{"formula": "Pb2Sn2MgS5", "sg": "R3m", "case": "at a pressure of 8 GPa", "xc": "r2SCAN meta-GGA", "a-axis length [Å]": 3.908, "cell length c [Å]": 49.05, "mass per unit volume [g/cm3]": 6.423, "average nearest-neighbor distance [Å]": 2.747, "minimum first-shell distance around S [Å]": 2.598, "longest S–neighbour distance in the first coordination sphere [Å]": 2.901}
{"formula": "Ba3TiO5", "sg": "P-43m", "xc": "r2SCAN meta-GGA", "calculated band gap E_g [eV]": 2.74}
{"formula": "Ir4CuNi3", "sg": "Fmm2", "xc": "BEEF-vdW", "mean atomic volume [Å³ per atom]": 13.2}
{"formula": "1T-VS2", "xc": "DFT-LDA", "D(E) averaged from about 0.2 eV below to about 0.2 eV above E_F [states/eV per atom]": 0.669, "average v_F [10⁵ m/s]": 3.529}
{"formula": "Pd3In2", "sg": "P-3m1", "xc": "r2SCAN meta-GGA", "D(E) averaged from about 0.2 eV below to about 0.2 eV above E_F [states/eV per atom]": 0.432, "stiffness matrix element C11 [GPa]": 135.1, "stiffness matrix element C12 [GPa]": 136.0, "stiffness matrix element C13 [GPa]": 73.94, "stiffness matrix element C33 [GPa]": 205.4, "stiffness matrix element C44 [GPa]": 22.87}
{"formula": "ordered ScP0.5Sb0.5", "sg": "P63/mmc", "xc": "DFT (PBEsol)", "B_0 [GPa]": 84}
{"formula": "ZnTe", "sg": "P6422", "case": "at a pressure of 2 GPa", "experimental value": "ZnTe (F-43m) at ambient pressure: volume 28.22 Å³/atom (diffraction)", "xc": "DFT (PBEsol)", "mean atomic volume [Å³ per atom]": 24.3}
{"formula": "WCo2Ni", "sg": "P4/mmm", "xc": "MS1", "remark": "doubtful: the average over energy may be far from the value at the Fermi level itself, and can even change the other way", "D(E) averaged from about 0.2 eV below to about 0.2 eV above E_F [states/eV per atom]": 0.620}